Computed values

Compound; Symmetry; Case; measured; Method; Remark; Result
CuFeSb; -; film with its surfaces parallel to the (11-20) planes, t ≈ 8 Å, outermost Cu atoms replaced with Pd; -; HSE06 hybrid DFT; -; computed bandgap 0.0 eV
Hf4Zr2C5; R-3m; Sc substituting for Hf (site 1 of 2), 1 in 12; -; HSE06 hybrid DFT; -; ΔE_sub -0.4 eV
wurtzite-stannite Cu2HgGeS4; Pmn21, no. 31; -; band gap 1.6 eV (high-temperature orthorhombic); HSE06 hybrid DFT; -; "computed largest gap near E_F 1.239 eV; computed electronic gap between occupied and empty levels 1.239 eV"
Hf2Zr2SSe7; P3m1, no. 156; neutral Hf(i), supercell of 48 atoms; -; DFT-LDA; -; computed electronic gap between occupied and empty levels 0.000 eV
In4AsSb3; P-1, no. 2; neutral In(Sb) (site 1 of 2), supercell of 32 atoms; -; DFT (PBEsol); -; density of states N(E) averaged over approximately E_F ± 0.4 eV 0.505 states/eV per atom
Au2Zn3Sn2; P63/mmc, no. 194; Ga(Sn), substitution level 1/12; -; r2SCAN meta-GGA; -; "lattice constant a 4.479 angstrom; lattice parameter c 15.79 angstrom; mean distance between the dopant and its 7 nearest neighbours 2.806 angstrom; volumetric strain based on volume per atom -1.087 %"
YPtSn; P-62m; (10-10) surface, 19.3 Å film; -; r2SCAN meta-GGA; -; E_surf 1.4 J m⁻²
Sr4Mg3; Cmmm; -; -; r²SCAN-L; -; density of states N(E) averaged over approximately E_F ± 0.4 eV 1.083 states/eV per atom
NiCoRuSi2; Pmma, no. 51; -; -; r2SCAN meta-GGA; -; density of states N(E) averaged over approximately E_F ± 0.4 eV 0.506 states/eV per atom
Ba2N; R-3m, no. 166; (10-11)-oriented surface, thickness t = 6.7 Å; -; HSE06 hybrid DFT; -; vacuum work function 2.2 eV
Pt12Pd3Ga; P4/mmm; neutral Pt vacancy (site 3 of 5), 32-atom cell; -; MS1; -; density of states N(E) averaged over approximately E_F ± 0.4 eV 1.216 states/eV per atom
Hg2AlIn7Sb8Te2; Pm; -; -; r2SCAN meta-GGA; -; average volume per atom 35 Å³ per atom
TiNb5; Cmmm, no. 65; -; -; r2SCAN meta-GGA; -; computed bandgap 0.0 eV
KCNSe; Pbcm, no. 57; (010)-oriented surface, thickness t = 13.4 Å; -; r2SCAN meta-GGA; -; computed bandgap 4.2 eV
Rb2RhCo2S4; Fmmm; (110) surface, 4.9 Å film; -; HISS; -; computed bandgap 1.6 eV
Mg2CdHgTe4; Amm2, no. 38; I(Te) (next to 1 Cd, 1 Hg and 2 Mg), substitution level 1/16; -; rVV10; doubtful: it includes the strain energy of another functional's geometry; ΔE_sub 0.0 eV
hexagonal GeO2; -; -; "C44 38.6 GPa (single crystal, Brillouin scattering), longitudinal speed of sound 4.1 km/s (α-quartz, polycrystal), transverse speed of sound 2.55 km/s (α-quartz, polycrystal); GeO2 (amorphous): Poisson's ratio 0.192; GeO2 (rutile, P42/mnm): Debye temperature 773.3 K (293 K, from elastic constants, Hill average of single-crystal elastic constants, ultrasonic pulse)"; MACE-MPA-0 (machine-learned potential); -; "C44 31.94 GPa; Poisson's ratio (Voigt–Reuss–Hill average) 0.239; longitudinal wave speed c_L in a polycrystal 4.336 km s⁻¹; transverse acoustic velocity v_T in polycrystalline form 2.538 km s⁻¹; elastic Debye temperature θ_D 344.7 K"
PtCu; Pmc21; Al substituting for Pt (next to 9 Cu and 3 Pt), 1 in 12; -; PET-OMAD-S (machine-learned potential); -; ΔE_sub -1.2 eV
HfSnS2Te2; P3m1, no. 156; neutral Te(S) (next to 3 Hf), relative to the pure elements, supercell of 24 atoms; -; N12; doubtful: it includes the strain energy of another functional's geometry; defect formation energy 1.0 eV
LaRh2P2; I4/mmm, no. 139; neutral v(Rh) (5-fold site), relative to the pure elements, supercell of 30 atoms; -; HSE06 hybrid DFT; doubtful: it includes the strain energy of another functional's geometry; defect formation energy 2.9 eV
AcBr2I; Cmcm, no. 63; (010)-oriented surface, thickness t = 12.2 Å; -; r²SCAN+SOC; doubtful: it includes the strain energy of another functional's geometry; E_surf 0.1 J m⁻²
TiWPt2Al4; Pmm2; neutral Pt-on-Al antisite (site 4 of 4), 32-atom cell; -; OFR2; -; density of states N(E) averaged over approximately E_F ± 0.4 eV 0.624 states/eV per atom
Ni6GaAl5; Cmmm, no. 65; neutral v(Al) (site 2 of 3), supercell of 36 atoms; -; optPBE-vdW; -; density of states N(E) averaged over approximately E_F ± 0.4 eV 0.491 states/eV per atom
CaSnZnCdO4; Pm, no. 6; -; -; r2SCAN meta-GGA; -; E_form -1.8 eV atom⁻¹